{"compound": "Hf3IrPdIn3", "space_group": "P-6", "system": "+1% biaxial strain in the (11-20) plane", "method": "r2SCAN", "lattice constant c [Å]": 3.346, "density [g/cm³]": 12.18, "mean distance to the nearest neighbour [Å]": 2.801, "shortest distance from Ir to its first shell of neighbours [Å]": 2.717, "longest distance from Ir to its first shell of neighbours [Å]": 3.346, "strain normal to the (11-20) plane [%]": -0.910}
{"compound": "Hf2Ni2Au", "space_group": "P4/mbm", "system": "-1% equibiaxial strain in (100)", "method": "r2SCAN", "lattice constant c [Å]": 3.234, "density [g/cm³]": 14.24, "mean distance to the nearest neighbour [Å]": 2.556, "shortest distance from Au to its first shell of neighbours [Å]": 2.730, "longest distance from Au to its first shell of neighbours [Å]": 3.234, "strain normal to the (100) plane [%]": 0.880}
{"compound": "TaAgCu", "space_group": "P4/nmm", "system": "-0.5% uniaxial strain along [100]", "method": "r2SCAN", "lattice constant c [Å]": 12.21, "density [g/cm³]": 12.41, "mean distance to the nearest neighbour [Å]": 2.746, "shortest distance from Ta to its first shell of neighbours [Å]": 2.771, "longest distance from Ta to its first shell of neighbours [Å]": 3.018, "mean transverse strain [%]": 0.172}
{"compound": "ordered In0.4Al0.6P", "space_group": "R3m", "system": "+1.5% equibiaxial strain in (10-10)", "method": "r2SCAN", "lattice constant c [Å]": 49.73, "density [g/cm³]": 3.370, "mean distance to the nearest neighbour [Å]": 2.427, "shortest distance from P to its first shell of neighbours [Å]": 2.375, "longest distance from P to its first shell of neighbours [Å]": 2.586, "strain normal to the (10-10) plane [%]": -1.001}
{"compound": "tantalum(IV) sulfide", "space_group": "R-3m", "system": "under uniaxial strain of -2% in the [11-20] direction", "method": "r2SCAN+D3(BJ)", "lattice constant c [Å]": 18.17, "density [g/cm³]": 6.962, "mean distance to the nearest neighbour [Å]": 2.457, "shortest distance from S to its first shell of neighbours [Å]": 2.457, "longest distance from S to its first shell of neighbours [Å]": 2.467, "mean transverse strain [%]": 0.404, "experiment": "unstrained TaS2 (hexagonal, P63/mmc): density = 6.86 g/cm³"}
{"compound": "2H-CuAlO2", "space_group": "P63/mmc", "system": "+1.6% uniaxial strain along [11-20]", "method": "HSE06", "lattice constant c [Å]": 11.29, "density [g/cm³]": 5.040, "mean distance to the nearest neighbour [Å]": 1.874, "shortest distance from Cu to its first shell of neighbours [Å]": 1.866, "longest distance from Cu to its first shell of neighbours [Å]": 1.866, "mean transverse strain [%]": -0.254, "experiment": "unstrained CuAlO2 (delafossite, 2H, P63/mmc): a = 2.863, c = 11.314 Å; unstrained CuAlO2 (rhombohedral, R-3m): density = 5.104 g/cm³ (X-ray)"}
{"compound": "Ba2Nb5O9", "space_group": "P4/mmm", "system": "+2.25% equibiaxial strain in (100)", "method": "r2SCAN", "lattice constant c [Å]": 12.52, "density [g/cm³]": 6.625, "mean distance to the nearest neighbour [Å]": 2.173, "shortest distance from O to its first shell of neighbours [Å]": 1.993, "longest distance from O to its first shell of neighbours [Å]": 2.242, "strain normal to the (100) plane [%]": -1.008, "experiment": "unstrained Ba2Nb5O9 (P4/mmm): a = 4.17, c = 12.228 Å (diffraction)"}
{"compound": "BiSbAs2", "space_group": "R3m", "method": "rev-vdW-DF2", "remark": "doubtful", "lattice constant c [Å]": 23.79}